Simulation summary

| Compound | Symmetry | Case | Functional | Remark | Result | measured |
|---|---|---|---|---|---|---|
| Al2AgMn(110) slab | P4/mmm, tetragonal | 9.8 Å slab | LDA | - | largest atomic spin magnetic moment 3.020 Bohr magnetons | - |
| TaTi2O6 | P-31m | (11-20) surface, 5.0 Å film | HSE12s | - | largest atomic spin magnetic moment 0.586 Bohr magnetons | - |
| FeVMg6O8 | P4/mmm, tetragonal | - | r2SCAN | - | largest atomic spin magnetic moment 3.449 Bohr magnetons | - |
| ZnMnCr2F8(100) slab | C2/m, monoclinic | 6.8 Å slab | HSE06 | not the ground state | largest atomic spin magnetic moment 4.333 Bohr magnetons | - |
| zircon-type ScVO4 | I41/amd | Re substituting for Sc, 1 in 6 | r2SCAN+rVV10 | doubtful: differences from other cells or methods may come from unequal k-meshes, smearings or other settings | largest atomic spin magnetic moment 1.329 Bohr magnetons | - |
| manganese disulfide | P-3m1, trigonal | atomically thin sheet, number of layers: 2 | HSE06 | - | largest atomic spin magnetic moment 3.431 Bohr magnetons | - |
| Pt3Fe2Mo(110) slab | P4/mmm, tetragonal | 3.8 Å slab | PBEsol+SOC | - | largest atomic spin magnetic moment 3.000 Bohr magnetons; highest atom-resolved orbital moment mL in absolute value 0.105 Bohr magnetons | - |
| KGeVCl6 | P312, trigonal | - | r2SCAN | - | largest atomic spin magnetic moment 2.082 Bohr magnetons | - |
| ZrMnAgS4 | Imma, orthorhombic | - | B1WC | not the ground state | largest atomic spin magnetic moment 4.027 Bohr magnetons | - |
| zincite (zinc oxide) | - | Mo incorporated on the Zn sublattice, substitution level 1/18 | N12 | - | largest atomic spin magnetic moment 1.567 Bohr magnetons | - |
| magnesium hafnate | R-3, rhombohedral | neutral native Hf interstitial, 40-atom supercell | HSE06 | doubtful: differences from other cells or methods may come from unequal k-meshes, smearings or other settings | largest atomic spin magnetic moment 0.504 Bohr magnetons | - |
| IrLa2NaO6 | P2_1/c, monoclinic | - | r2SCAN | - | largest atomic spin magnetic moment 0.967 Bohr magnetons | - |
| VCo2Ga | Fm-3m | (110) surface, 6.0 Å film | LDA | doubtful | largest atomic spin magnetic moment 0.001 Bohr magnetons | - |
| SrMnSn | P4/nmm | neutral Sr vacancy, 24-atom cell | PBEsol | - | largest atomic spin magnetic moment 3.726 Bohr magnetons | - |
| PuSrO4 | R-3m, rhombohedral | - | PBEsol | - | largest atomic spin magnetic moment 2.000 Bohr magnetons | - |
| Pt7Co | Fm-3m, cubic | Cu incorporated on the Co sublattice, substitution level 1/4 | r2SCAN | - | largest atomic spin magnetic moment 2.382 Bohr magnetons | - |
| GaV2Ti2S8 | Imm2, orthorhombic | - | HSE06 | - | largest atomic spin magnetic moment 2.006 Bohr magnetons | - |
| VCsSe2 | C2/c, monoclinic | - | HSEsol | - | largest atomic spin magnetic moment 1.917 Bohr magnetons | - |
| CrK2FrO4(100) slab | I-42m, tetragonal | 12.7 Å slab | HSE06 | - | largest atomic spin magnetic moment 0.839 Bohr magnetons | - |
| SnMnCuSe4 | Imma, orthorhombic | - | HSE06 | - | largest atomic spin magnetic moment 4.309 Bohr magnetons | - |
| Ca3FeN3 | Cmcm | (110) surface, 12.8 Å film | r2SCAN | - | largest atomic spin magnetic moment 2.491 Bohr magnetons | - |
| TlGdTe2 | R-3m, rhombohedral | - | PBEsol | - | largest atomic spin magnetic moment 6.764 Bohr magnetons | - |
| CdI2-type cobalt(II) bromide | - | - | LDA | - | largest atomic spin magnetic moment 2.401 Bohr magnetons | ordered moment 2.86 μB (for Co, 4.2 K) |
| Co2Te2ClBr | Pmm2, orthorhombic | - | rVV10 | - | largest atomic spin magnetic moment 0.101 Bohr magnetons | - |
| RhLa2MgO6(010) slab | P2_1/c, monoclinic | 8.4 Å slab | r2SCAN | - | largest atomic spin magnetic moment 0.534 Bohr magnetons | - |
| NaRuBi2O6 | P21/c | (001) surface, 4.0 Å film | r2SCAN | not the ground state | largest atomic spin magnetic moment 1.651 Bohr magnetons | - |
| NiC2N2S2 | C2/m | - | PBEsol+SOC | - | largest atomic spin magnetic moment 1.289 Bohr magnetons; highest atom-resolved orbital moment mL in absolute value 0.102 Bohr magnetons | ordered moment 1.75 μB (for Ni, 1.5 K, neutron powder diffraction) |
| β-copper tetraborate | - | - | r2SCAN | - | largest atomic spin magnetic moment 0.734 Bohr magnetons | - |
| HfZrV2Se8 | C2/m | sheet, 1 layer | HSE06+D3(BJ) | - | largest atomic spin magnetic moment 1.631 Bohr magnetons | - |
| VHfO4 | Pmc2_1, orthorhombic | - | HSE06 | - | largest atomic spin magnetic moment 1.037 Bohr magnetons | - |
| CmPd3 | Pm-3m | - | AM05 | - | largest atomic spin magnetic moment 6.683 Bohr magnetons | - |
| double perovskite cesium sodium bismuth chloride | - | S incorporated on the Cl sublattice, substitution level 1/18 | r2SCAN | doubtful | largest atomic spin magnetic moment 0.739 Bohr magnetons | - |